tetragonal tungsten digermanide (I4/mmm), at p = 1.5 GPa by PBEsol → volume 14.8 A^3/atom
tetragonal SnPbCa₂O₆ (P4/mmm) by PBE (remark: doubtful) → density of electronic states g(E) within roughly 0.2 eV on either side of the Fermi level 0.012 states/eV per atom
In2PAs (P-4m2) by PET-OMAD-S (machine-learned potential) → volume 26.8 A^3/atom
tetragonal Sn₃Si (P4̄m2) by PBEsol → polycrystalline shear modulus in the Voigt-Reuss-Hill approximation 26.84 GPa, Hill-averaged Young's modulus 68.27 GPa, C11 88.37 GPa, C12 24.45 GPa, C13 36.48 GPa, C33 77.24 GPa
hexagonal Ru₆MoW (P6̄m2), [0001] axis strained uniaxially by +1% by PET-OMAD-S (machine-learned potential) → volume 13.9 A^3/atom
cubic SnRh₂Mn (Fm3̄m), at the lattice parameters of MnRh₂Ge by PBEsol → lowest zone-center optical phonon frequency (negative if imaginary) 200.4 1/cm
orthorhombic yttrium monoaluminate (Imma), [100] axis strained uniaxially by -0.75% by PBEsol → volume 10.0 A^3/atom; vs lab value: unstrained YAlO3 (P63/mmc): volume 12.34 Å³/atom (diffraction)
orthorhombic VTi₂ZrC₄ (Pmmm), (001) plane strained biaxially by -2.4% by vdW-DF-cx → density of electronic states g(E) within roughly 0.2 eV on either side of the Fermi level 0.299 states/eV per atom, energy difference ΔE with respect to the unstrained lattice 22.06 meV atom⁻¹, mean in-plane stress (negative in compression) -14.75 GPa
Pb3SnTi2O9 (Cmmm), at 3 GPa by PBE → calculated VBM–CBM gap 2.25 eV
rhombohedral aluminum(III) oxide (R3m), [0001] axis strained uniaxially by -2.4% by rigid-ion Morse (force field) (remark: without LO-TO splitting) → highest optical phonon frequency at Γ 891 1/cm; vs lab value: unstrained Al2O3 (corundum, R-3c): highest zone-centre phonon 751 cm⁻¹ (ceramic, Raman backscattering)
MnCoPt3Ni3 (Pmm2) by PBE → lattice parameter a 3.778 Å, cell parameter along the b axis 3.791 Å, unit cell dimension c 7.370 Å, density 13.77 g cm⁻³, mean distance to the closest neighbouring atom 2.608 Å
LiAgClBr (P4/mmm), +2.4% biaxial strain in the (100) plane by PBE (remark: without LO-TO splitting) → highest optical phonon frequency at Γ 135 1/cm
tetragonal MgSrSi (P4/nmm) by PBEsol → bulk modulus K 45 GPa
GeYSbSe₄, two-dimensional crystal, at the lattice parameters of GeBiSbSe₄ by PBE → mean distance to the closest neighbouring atom 2.687 Å, out-of-plane distance between the outermost atoms 10.23 Å, average Y-site bond length (6 nearest neighbors) 2.897 Å
cubic FePt₃ (Pm3̄m), at the lattice parameters of Pt₃Sn by PW91 → net magnetic moment μ 1.11 μB per atom; vs lab value: unstrained FePt3 (disordered fcc, Fm-3m): saturation moment per atom 1 μB (disordered by cold working, low temperature)
monoclinic Cd₆TeS₃Se₂ (Cm) by r²SCAN → average electron effective mass 0.12 m_0
orthorhombic In₃P₂As (Imm2) by PET-MAD-S 1.6 (machine-learned potential) → bulk modulus K 62 GPa
tetragonal Cr₂HfN₃ (I4/mmm) by MACE-MPA-0 (machine-learned potential) (remark: without LO-TO splitting) → highest optical phonon frequency at Γ 434 1/cm
rhombohedral Co₄GeSi₃ (R3), at p = 8 GPa by LDA → volume change -3.044 %
monoclinic Sn₃NiO₂F₁₀ (C2/m) by PBE+U → lattice parameter a 9.391 Å, cell parameter along the b axis 6.527 Å, unit cell dimension c 8.505 Å, interaxial angle β in the conventional cell 123.4 °
cubic trisodium antimonate (P4̄3n), (111) plane strained biaxially by +2% by r²SCAN → lattice parameter a 6.215 Å, density 3.531 g cm⁻³, mean distance to the closest neighbouring atom 2.059 Å, shortest Sb nearest-neighbour distance 1.892 Å, maximum first-shell Sb–neighbour separation r_max 1.894 Å
trigonal Al₂GaB₃N₆ (P3m1) by PBEsol → transverse elastic wave velocity in the polycrystal 5.909 km/s, θ_D from the mean sound velocity 966.1 K
tetragonal InAu (P4/mmm) by r²SCAN → volume 20.8 A^3/atom
rhombohedral Mo₂Si₅C₇ (R3m), (0001) plane strained biaxially by +3% by PBEsol → density of electronic states g(E) within roughly 0.4 eV on either side of the Fermi level 0.258 states/eV per atom, energy difference ΔE with respect to the unstrained lattice 26.15 meV atom⁻¹, mean in-plane stress (negative in compression) 12.38 GPa
orthorhombic Cu₃Ni₃Sb₂ (Pmm2) by PET-OMat-S (machine-learned potential) → formation energy per atom -0.02 eV/atom
rhombohedral ZrHfAl₄C₅ (R3m) by PET-OMAD-S (machine-learned potential) → lowest zone-center optical phonon frequency (negative if imaginary) 98.57 1/cm
NbSi4C5 (I-4m2) by GFN1-xTB (tight binding) → volume 11.8 A^3/atom
orthorhombic hafnium(IV) oxide (Pca2₁) by PBE → maximum first-shell Hf–neighbour separation r_max 2.278 Å
TaSnS4 (P2/m) by SevenNet-l3i5 (machine-learned potential) (remark: doubtful: it includes the strain energy of another functional's geometry) → formation energy per atom -0.67 eV/atom
hexagonal MnNbSi (P6̄2m) by vdW-DF-cx (remark: doubtful: it includes the strain energy of another functional's geometry) → formation energy per atom -0.58 eV/atom
orthorhombic aluminum orthotantalate (Cmmm) by PBEsol → calculated direct band gap 1.810 eV
Ba2LaSbO6 (R-3), +1% biaxial strain in the (0001) plane by LDA → energy difference ΔE with respect to the unstrained lattice 2.010 meV atom⁻¹, mean in-plane stress (negative in compression) 2.239 GPa